Simulation summary

| Crystal | Space group | System | Functional | Remark | Result | measured |
|---|---|---|---|---|---|---|
| Li2MgF4 | Cmmm | - | PBEsol | - | theoretical direct band gap 7.714 eV | - |
| SnBiSbTe4 | P21/m | - | LDA | - | theoretical direct band gap 0.326 eV | - |
| C4OS5 | Pc | at 8 GPa | rVV10 | - | theoretical direct band gap 1.327 eV | - |
| BaMg2Si2O7 | C2/c | -2% uniaxial strain along [100] | DD-r²SCANH | - | theoretical direct band gap 8.748 eV | - |
| C27H22N2O | P-1 | at 2 GPa | DD-r²SCANH | - | theoretical direct band gap 3.420 eV | - |
| W3S2Se2Te2 | P3m1 | - | GW (G0W0@HSE06) | doubtful: the step to a band edge, which was taken from another method's bands, may not hold here | theoretical direct band gap 2.133 eV | - |
| NaLiZnO2 | P3m1 | -1.2% uniaxial strain along [0001] | HSE06 | - | theoretical direct band gap 3.404 eV; hole effective mass (harmonic mean over directions) 1.200 m_e; strain energy per atom 0.629 meV atom⁻¹; uniaxial stress (+ tensile, − compressive) -1.420 GPa | - |
| SrCuSeF | P4/nmm | +1.5% biaxial strain in the (001) plane | RS-DDH | - | theoretical direct band gap 2.540 eV; median optical transition energy 7.101 eV | SrCuSeF (P4/nmm): band gap 2.8 eV (film, UV-vis-NIR optical transmission) |
| Ba2ZnBi2 | Ibam | - | r2SCAN | - | theoretical direct band gap 0.641 eV | - |
| Cu2ZnSiS4 | Pmn21 | +4.5% uniaxial strain along [010] | r2SCAN | - | theoretical direct band gap 1.832 eV | unstrained Cu2ZnSiS4 (wurtz-stannite, Pmn21): smallest direct gap 3.39 eV (single crystal, E perpendicular to c, extrapolated to 0 K, piezoreflectance) |
| Mg2MoO5 | Cmcm | at 10 GPa | optB88-vdW | - | theoretical direct band gap 2.091 eV | - |
| BaTiSn2O6 | P4mm | - | r²SCANh | - | theoretical direct band gap 3.085 eV | - |
| RbNaPo | P4/nmm | - | HSE06 | - | theoretical direct band gap 1.944 eV; median optical transition energy 5.023 eV | - |
| pyrite-type GeN2 | - | +0.5% biaxial strain in the (001) plane | GW (G0W0@PBEsol) | - | theoretical direct band gap 4.076 eV | - |
| Cd5HgS3TeSe2 | Cm | - | GW (G0W0@r²SCAN) | - | theoretical direct band gap 1.120 eV | - |
| naphthalene (C10H8) | P21/c | at 0.5 GPa | HSE06+D3 | - | theoretical direct band gap 4.049 eV | C10H8 (P21/c) at ambient pressure: band gap 5.0 eV (lower end of the quoted range of measured gaps) |
| krypton (Kr) | Fm-3m | - | HSE06+D3 | - | theoretical direct band gap 8.644 eV; Hill-averaged shear modulus GH 0.88 GPa; Hill-averaged Young's modulus 2.24 GPa; stiffness matrix element C11 2.30 GPa; stiffness matrix element C12 1.30 GPa; stiffness matrix element C44 1.29 GPa | Kr (solid, Fm-3m): band gap 11.7 eV (from Wannier series limit, n=2 and 3 lines, optical exciton series) |
| CsBi4Te6 | C2/m | -1% biaxial strain in the (100) plane | HSEsol | - | theoretical direct band gap 0.745 eV; hole effective mass (harmonic mean over directions) 0.148 m_e | unstrained CsBi4Te6 (C2/m): band gap 0.08 eV (approximate) |
| indium orthovanadate (InVO4) | Cmcm | at 5 GPa | DSH | - | theoretical direct band gap 6.430 eV | - |
| dimercury diiodide (HgI) | I4/mmm | - | LDA (VWN) | - | theoretical direct band gap 1.913 eV | - |
| RbTlCu4Cl4I2 | Pm | - | LDA | - | theoretical direct band gap 2.151 eV | - |
| MoSeTe | Cm | -1% biaxial strain in the (100) plane | HSE06@PBE | doubtful: the step to a band edge, which was taken from another method's bands, may not hold here | theoretical direct band gap 1.358 eV | - |
| RbBeSb | P63/mmc | - | RS-DDH | - | theoretical direct band gap 1.459 eV | - |
| C6H10Br2HgN2S4 | P-1 | - | rVV10 | - | theoretical direct band gap 2.559 eV | - |